GGA-PBEsol predicts that trigonal V3Co2NiSi3 (P3m1, No. 156) (remark: doubtful: it includes the strain energy of another functional's geometry) has an E_form of -0.31 eV per atom.
r2SCAN meta-GGA predicts that trigonal Hg2Zn4Se3Te3 (P3m1, No. 156) has an E_form of -0.50 eV per atom.
PET-OMAD-S (machine-learned potential) predicts that W2TiVO8 (Cmm2) has a lowest zone-center optical phonon frequency (negative if imaginary) of 137.3 cm^-1.
r2SCAN+D3(BJ) gives rhombohedral Li4TaBiNb2O12 (R3, No. 146) (-3% [0001] uniaxial strain) a strain energy of 6.450 meV/atom and a uniaxial stress (tension positive) of -6.402 GPa.
r2SCAN meta-GGA gives orthorhombic ordered Sn0.5Si0.5O2 (Cmmm, No. 65) (shear strain of +2.25% between the [001] and [010] directions) a hole effective mass mh* harmonically averaged over directions of 1.373 mₑ, a strain energy of 1.322 meV/atom and a shear stress τ of 1.911 GPa.
PET-OMat-S (machine-learned potential) gives orthorhombic MgHf2O5 (Cmcm, No. 63) an average volume per atom of 13.5 A^3/atom.
MS2 predicts that hexagonal MnSb (non-spin-polarized) (remark: doubtful: it includes the strain energy of another functional's geometry) has a total energy relative to the ferromagnetically initialized calculation of 458.2 meV per Mn atom.
GGA-PBE predicts that Sr4V3O10 (I4/mmm) (-1% biaxial strain in the (001) plane) has an average volume per atom of 12.2 A^3/atom.
GGA-PBEsol predicts that paraelectric hexagonal YMnO3 (P63/mmc) (spins ferromagnetic) has a highest spin magnetic moment among all atomic sites of 3.628 μ_B. Experiment gives YMnO3 (hexagonal, P63cm) an ordered moment of 2.9 μB (for Mn, 30 K, neutron powder diffraction).
GGA-PBEsol gives tetragonal AlVSe4 (I-4, No. 82) (remark: doubtful: the gap is so narrow that the bands may be inverted) a conduction-band effective mass of 0.70 mₑ.
vdW-DF-C09 predicts that monoclinic ordered W0.25Mo0.75S2 (Cm, No. 8) (uniaxial ε_[001] = +1.5%, ε⊥ = 0) has a calculated lowest direct bandgap of 1.349 eV.
r2SCAN meta-GGA gives Zr2TiGeO8 (Cm) (+3% biaxial strain in the (100) plane) an average volume per atom of 13.6 A^3/atom.
GGA-PBE predicts that rhombohedral CoNi2Cu2 (R3m, No. 160) (ε_biax = +1% in the (0001) plane) has a cell parameter a of 2.533 Å, a unit cell dimension c of 30.88 Å, a crystal density of 8.809 g/cm^3, an average distance from each atom to its closest neighbor of 2.495 Å, a minimum first-shell coordination distance d_min of Ni of 2.455 Å and a longest center-to-vertex distance in the Ni coordination polyhedron of 2.533 Å.
r2SCAN meta-GGA gives rhombohedral KNbO3 (R3m, No. 160) (remark: doubtful) a conduction-band effective mass of 0.78 mₑ.
revPBE gives trigonal AgInPCl (P3m1, No. 156) (ε_biax = +1.5% in the (10-10) plane) a lowest zone-center optical phonon frequency (negative if imaginary) of 27.03 cm^-1.
GGA-PBE gives hexagonal Ru4SiPd (P-6m2, No. 187) (in the Ru4SiGe lattice) an average distance from each atom to its closest neighbor of 2.510 Å and a mean Pd-site bond distance (CN = 11) of 2.670 Å.
vdW-DF predicts that α-CsReO4 (I41/amd) has a conduction-band effective mass of 2.27 mₑ.
GGA-PBEsol predicts that rutile GeO2 (ε_biax = -1% in the (001) plane) has an out-of-plane strain normal to (001) of 0.656 %.
AM05 gives monoclinic Nb4AlN5 (C2/m, No. 12) ((100) plane strained biaxially by -3%, remaining dimensions unchanged) a DOS near EF (about ±0.2 eV) of 0.328 states/eV per atom.
GGA-PBEsol gives tetragonal TiWTe8 (P422, No. 89) (ε_biax = +1.2% in the (001) plane) an average volume per atom of 28.5 A^3/atom.
PET-OMat-S (machine-learned potential) predicts that rhombohedral Zn2AsBr (R3m, No. 160) (shear strain of +2.25% between the [0001] and [1-100] directions) (remark: doubtful: it relaxed to a cell whose proportions differ from the given one's by over 8%) has a strain energy of 0.755 meV/atom and a shear stress τ of 0.037 GPa.
r2SCAN meta-GGA gives monoclinic ScAlTa2O8 (P2, No. 3) an average volume per atom of 10.9 A^3/atom.
HSE06@PBE predicts that monoclinic ordered GaP0.5As0.5 (Pm, No. 6) (ε_biax = +1.2% in the (010) plane) has a calculated band gap of 1.79 eV. As measured, unstrained GaP0.5As0.5 (alloy, F-43m) has a band gap of 2.05 eV.
GGA-PBEsol predicts that tetragonal NiC3Sb4 (I-42m, No. 121) (at 4 GPa) has a DOS near EF (about ±0.2 eV) of 0.127 states/eV per atom.
GLLB-SC predicts that MgCaCl4 (P2/m) has a calculated lowest direct bandgap of 8.782 eV.
vdW-DF-cx predicts that orthorhombic NbTiSi2 (Cmmm, No. 65) has an E_form of -0.48 eV per atom.
GGA-PBEsol gives HfSnSe4 (Imma) an E_form of -0.78 eV per atom.
GGA-PBEsol gives ZnN2O6 (Pa-3) (+3% uniaxial strain along [111], other dimensions held) an average distance from each atom to its closest neighbor of 1.351 Å, a minimum first-shell coordination distance d_min of N of 1.255 Å and a longest center-to-vertex distance in the N coordination polyhedron of 1.257 Å.
GGA-PBEsol predicts that trigonal In6P3As2Sb (P3m1, No. 156) (ε_biax = -0.5% in the (0001) plane) has a strain energy of 0.512 meV/atom and an average in-plane stress (tensile positive) of -0.591 GPa.
GGA-PBE predicts that trigonal BaSr2Zr3O9 (P-3m1, No. 164) (remark: without LO-TO splitting) has a top zone-centre optical mode of 786 cm^-1.
GGA-PBE gives orthorhombic TiSO5 (Pnma, No. 62) (remark: doubtful) a conduction-band effective mass of 1.04 mₑ.
r2SCAN meta-GGA gives monoclinic Sc4InGaN6 (Pm, No. 6) an average volume per atom of 11.3 A^3/atom.